First-principles data

When CoF2 (P42/mnm) is measured, the formation enthalpy is -692 kJ/mol (single crystal, 298 K). r²SCAN-L gives cobaltous fluoride (space group P4_2/mnm, tetragonal) a formation energy of -2.02 eV per atom.
As measured, Ba5Nb4O15 (P-3m1) has a smallest direct gap of 3.9 eV (powder, diffuse reflectance). r²SCANh gives hexagonal perovskite Ba5Nb4O15 (on the r2SCAN structure) a computed minimum direct energy gap of 4.02 eV.
In the lab, Zr5Sn3 (P63/mcm) shows a formation enthalpy of -569.6 kJ/mol (direct synthesis calorimetry). PET-OMATPES (a learned potential that was trained on r²SCAN), at its own relaxed structure and not DFT's predicts that Zr5Sn3 (space group P6_3/mcm, hexagonal) has a formation energy of -0.63 eV per atom.
r²SCAN+rVV10 gives CdI2-type manganous iodide a V/N of 33.4 Å³/atom.
SCAN predicts that Magnéli phase W10O29 has a spin moment at the W site of 0.00 μ_B.
In the lab, GaV4Se8 (F-43m) shows a volume of 20.02 Å³/atom (diffraction). PBE0 gives lacunar spinel GaV4Se8 (space group F-43m) a V/N of 21.2 Å³/atom.
As measured, K2Hg(CN)4 (Fd-3m) has a = 12.76 Å (spinel). HSEsol gives spinel-type potassium mercuricyanide a unit-cell edge length a of 12.770 Å.
When NiO (Fm-3m) is measured, the highest zone-centre phonon is 399 cm⁻¹ (at room temperature, by infrared reflectivity, on a single crystal). HSE06+D3 predicts that cubic nickelous oxide (remark: D3 may have made this false; without LO-TO splitting) has a maximum zone-center phonon frequency (no LO-TO splitting) of 396 cm^-1.
Experimentally, Ti (P63/mmc) has a longitudinal speed of sound of 6.33 km/s (polycrystal, 293 K), a transverse speed of sound of 3.12 km/s (at room temperature) and a Debye temperature of 430 K (approximate). vdW-DF-cx gives alpha-Ti (space group P63/mmc) a longitudinal acoustic velocity (vL) of 6.20 km s⁻¹, a vT of 3.17 km s⁻¹ and a Debye temperature of 412 K.
Experiment gives SiSe2 (Ibam) a volume of 28.25 Å³/atom (diffraction). MS2 gives orthorhombic silicon(IV) selenide a V/N of 32.1 Å³/atom.
In the lab, InCl (P213) shows a = 12.368 Å (diffraction). optB86b-vdW predicts that α-indium monochloride has a unit-cell edge length a of 12.241 Å.
HSEsol gives Ag6Mo10O33 (space group P-1) (remark: it relaxed far from the starting structure) a unit-cell edge length a of 7.450 Å, a cell length b of 8.562 Å, a c of 11.297 Å, a lattice angle α of 77.78 deg, an angle β between lattice vectors a and c of 76.20 deg and a unit cell angle ∠(a, b) of 72.97 deg.
r²SCAN+DMFT at 600 K, paramagnetic predicts that KV2O4(IO3)3 (space group Ima2, orthorhombic) (on the r2SCAN structure) has a computed VBM–CBM gap of 2.00 eV.
As measured, CdGa2S4 (I-4) has a volume of 22.37 Å³/atom (diffraction). r²SCAN+rVV10 predicts that defect chalcopyrite CdGa2S4 (space group I-4) has a V/N of 22.4 Å³/atom.
In the lab, B4C (R-3m) shows a shear modulus of 188 GPa (ceramic, hot pressed). In the lab, B4C (phase not stated) shows a Poisson's ratio of 0.1723 (ceramic, derived from measured wave speeds, ultrasonic). In the lab, B4C (rhombohedral, R-3m) shows a Young's modulus of 450 GPa (293 K). PBE0 gives B4C (space group Cm) an isotropic modulus of rigidity of 215 GPa, a polycrystalline Young's modulus E of 502 GPa and an isotropic Poisson's ratio of 0.168.
In experiments on Co3S4 (Fd-3m), a = 9.43 Å (linnaeite). PBE gives Co3S4 (space group Fd-3m) a unit-cell edge length a of 9.298 Å.
Experiment gives MgS (Fm-3m) a zone-centre TO phonon of 237 cm⁻¹ (NaCl type). r²SCAN+D3 gives rock-salt magnesium monosulfide (space group Fm-3m, cubic) a TO phonon frequency at Γ of 250 cm^-1.
Experiment gives GeS (Pnma) a smallest direct gap of 1.6 eV (single crystal, room-temperature absorption). QSGW gives orthorhombic GeS (space group Pnma) (on the r2SCAN+rVV10 structure) a computed minimum direct energy gap of 2.08 eV.
r²SCAN+D4 predicts that barium manganese trioxide (space group P6_3mc, hexagonal) has a formation energy of -2.67 eV per atom.
In experiments on SrF2 (Fm-3m), the static permittivity is 6.2. HSE06+D3 predicts that cubic SrF2 (space group Fm-3m) has a total (electronic + ionic) dielectric constant of 6.7.
When Cs2CrO4 (Pnma) is measured, the volume is 20.71 Å³/atom (diffraction). RPBE predicts that dicesium chromate (space group Pnma, orthorhombic) has a V/N of 25.1 Å³/atom.
Experiment gives NaAsSe2 (Pbca) a volume of 26.13 Å³/atom (diffraction). PBE0 gives δ-NaAsSe2 a V/N of 27.5 Å³/atom.
Experimentally, In(OH)3 (cubic, Im-3) has a band gap of 4.99 eV (powder, UV-vis diffuse reflectance). r²SCAN0 predicts that indium trihydroxide (space group R-3, rhombohedral) (on the r2SCAN structure) has a computed minimum direct energy gap of 5.87 eV.
In experiments on CdCO3 (R-3c), the bulk modulus is 97 GPa. rVV10 predicts that otavite (cadmium(II) carbonate) (space group R-3c, rhombohedral) has a K0 of 99 GPa.